Q: What does a Pourbaix diagram (r²SCAN+U, with tabulated energies of ions and oxides) give for YbNiO3 perovskite (P21/c)?
A: The largest share of its atoms other than O and H that dissolve or leave as gas at pH 0 from 1.23 to 1.8 V is 100 %, the volume of the solids with oxygen that it turns into where it is least stable at pH 0 from 1.23 to 1.8 V, over its own is 0.0 and the largest driving force to decompose in water at pH 0 from 1.23 to 1.8 V is 0.54 eV per atom.

Task: estimate the a Pourbaix diagram (r²SCAN+U, with tabulated energies of ions and oxides) result for the cobalt tantalum oxide CoTaO4 (P2/c).
Answer: largest share of its atoms other than O and H that dissolve or leave as gas at pH 0 from 1.23 to 1.8 V 50 %, volume of the solids with oxygen that it turns into where it is least stable at pH 0 from 1.23 to 1.8 V, over its own 0.7 and largest driving force to decompose in water at pH 0 from 1.23 to 1.8 V 0.16 eV per atom